First-principles data

1. Pb2GeS3 [P-3m1], +1.2% biaxial strain in the (0001) plane: DFT-PBE V/N 24.9 Å3/atom
2. orthorhombic NbRuO$_4$ [Cmmm], -1.2% uniaxial strain along [010]: DFT-PBEsol V/N 11.0 Å3/atom
3. β-nickel monoaluminide: MACE-MPA-0 (machine-learned potential) V/N 12.0 Å3/atom [experimental value: volume = 11.96 Å³/atom (diffraction)]
4. L10 FeNi [P4/mmm], -1% uniaxial strain along [110]: DFT-PBEsol V/N 10.7 Å3/atom [experimental value: unstrained FeNi (P4/mmm): volume = 11.49 Å³/atom (diffraction)]
5. chalcopyrite silver aluminium diselenide: DFT-PBE V/N 25.3 Å3/atom [experimental value: volume = 23.83 Å³/atom (diffraction)]
6. hexagonal NbVN$_2$ [P-6m2]: DFT-PBEsol V/N 9.6 Å3/atom
7. In3AlGaAs5 [No. 8], under uniaxial strain of +1% in the [010] direction: PET-MAD-S 1.6 (machine-learned potential) V/N 26.2 Å3/atom
8. monoclinic Al$_6$N$_5$Sb [Cm]: DFT-PBE V/N 13.9 Å3/atom
9. rhombohedral VScC$_2$ [R-3m], -2.4% biaxial strain in the (10-10) plane: PET-OMat-S (machine-learned potential) V/N 10.2 Å3/atom
10. cubic TiZrBa$_2$O$_6$ [Fm-3m], +2% biaxial strain in the (001) plane: PET-OMat-S (machine-learned potential) V/N 14.5 Å3/atom
11. orthorhombic SiC$_3$ [Imm2], +2% uniaxial strain along [100]: PET-OMat-S (machine-learned potential) V/N 8.3 Å3/atom
12. Ga8Se5S3 [Cm], -2.4% biaxial strain in the (100) plane: r2SCAN+D3(BJ) V/N 22.5 Å3/atom
13. monoclinic ordered Sn$_{0.5}$Ge$_{0.25}$Si$_{0.25}$ [Cm]: DFT-PBE V/N 28.7 Å3/atom
14. orthorhombic Ge$_2$SnTiO$_6$ [Pmm2]: SevenNet-l3i5 (machine-learned potential) V/N 14.2 Å3/atom
15. cubic InAuCs$_2$Br$_6$ [Fm-3m], at 1.5 GPa: PET-OMat-S (machine-learned potential) V/N 33.2 Å3/atom
16. tetragonal Pd$_2$BaP$_2$ [P4/mmm]: DFT-PBE V/N 21.4 Å3/atom